compound & symmetry & case & functional & remark & result & lab value \\
\hline
LaLuSc2O6 & P-3m1 & - & PBEsol & - & volume 13.9 Å³/atom & - \\
InSn & P6_3/mmc & - & MS2 & - & density of states within about 0.2 eV of the Fermi level 0.516 states/eV per atom & - \\
CdCl2 & Pnnm & - & PET-OMat-S (machine-learned potential) & - & energy of formation -1.25 eV/atom & CdCl2 (R-3m): formation enthalpy = -92.149 kcal/mol (298 K) \\
AgHF2 & R-3m & at 8 GPa & PBEsol & - & calculated band gap 1.42 eV & - \\
CuGaAsCl & I2_12_12_1 & - & PBE & - & lowest optical phonon at the zone centre (negative if imaginary) -32.55 cm⁻¹ & - \\
AlCl3 & C2/m & at 4 GPa & PBE+D3(BJ) & - & lowest optical phonon at the zone centre (negative if imaginary) 126.0 cm⁻¹; mean electronic relative permittivity 3.443; long-wavelength refractive index (mean over directions) 1.855 & AlCl3 (C2/m) at ambient pressure: refractive index = 1.56 (at 589 nm) \\
AlB3N4 & C2/m & - & r2SCAN+rVV10 & - & calculated band gap 3.05 eV & - \\
Ga2AlNSb2 & I-4m2 & +2% biaxial strain in the (110) plane & PBE & - & strain normal to the (110) plane -2.453 % & - \\
In3PAs2 & Pmm2 & (001) biaxial strain, ε = -2% & GFN1-xTB (tight binding) & - & energy relative to the unstrained cell 3.916 meV/atom; mean in-plane stress, positive in tension -1.159 GPa & - \\
tetragonal BTO & P4mm & -4.5% [001] uniaxial strain & SevenNet-0 (machine-learned potential) & - & volume 13.2 Å³/atom & unstrained BaTiO3 (P4mm): volume = 12.86 Å³/atom (diffraction) \\
LiBiTi2O6 & R3 & (0001) biaxial strain, ε = +1% & r2SCAN & - & hole mass (harmonic mean over directions) 2.237 m_e; energy relative to the unstrained cell 1.971 meV/atom; mean in-plane stress, positive in tension 2.727 GPa & - \\
RhCuAl2 & P4/mmm & - & PBE & - & elastic Debye temperature 427.5 K & - \\
zinc-blende indium(III) phosphide & F-43m & - & optB88-vdW & - & Poisson's ratio (Hill average) 0.284; Vickers hardness (empirical estimate) 4.560 GPa; longitudinal speed of sound in a polycrystal 4.671 km/s; transverse speed of sound in a polycrystal 2.565 km/s; elastic Debye temperature 286.0 K & Poisson's ratio = 0.37 (zincblende, single crystal, 300 K, stress and strain within (111) plane, derived from measured elastic constants, ultrasound velocity), microindentation hardness = 540 kgf/mm², longitudinal speed of sound = 5.16 km/s, transverse speed of sound = 3.1 km/s (zincblende, 300 K), Debye temperature = 321 K (zincblende, 300 K) \\
Zr3HfO8 & P-4m2 & (001) biaxial strain, ε = +2% & PBEsol & - & strain normal to the (001) plane -0.756 % & - \\
CdSnO2 & P4/nmm & - & GLLB-SC & - & calculated band gap 1.65 eV & - \\
tin(IV) sulfide (SnS2) & Fd-3m & - & PBE+D3 & - & calculated smallest direct gap 1.269 eV & SnS2 (P-3m1): smallest direct gap = 2.88 eV (optical measurement) \\
zinc telluride (ZnTe) & F-43m & (110) biaxial strain, ε = +1% & PBEsol & without LO-TO splitting & top optical phonon 178 cm-1 & unstrained ZnTe (zinc blende, F-43m): highest zone-centre phonon = 177 cm⁻¹ (single crystal, 300 K, off-resonance Raman) \\
CdZn5Se3Te3 & P3m1 & - & HSEsol & - & calculated band gap 0.89 eV & - \\
GaAl3N4 & Pm & (010) biaxial strain, ε = +2% & r2SCAN & - & lowest optical phonon at the zone centre (negative if imaginary) 178.1 cm⁻¹; mean electronic relative permittivity 4.545; long-wavelength refractive index (mean over directions) 2.132 & - \\
AgBiF4 & Cmmm & - & PBEsol & - & mean electron mass 0.78 m_e & - \\
manganese silicon nitride (MnSiN2) & Pna2_1 & - & PBE0 & - & calculated smallest direct gap 5.128 eV; largest spin moment on one atom 4.394 μB & - \\
ScYAl2O6 & P-3m1 & - & PBEsol & - & mean electron mass 0.42 m_e & - \\
stannite silver zinc tin sulfide & - & (100) biaxial strain, ε = +1.6% & PBEsol & - & volume 22.4 Å³/atom & - \\
Pb2SnTiO6 & P4/mmm & - & PBE & - & hole mass (harmonic mean over directions) 0.454 m_e & - \\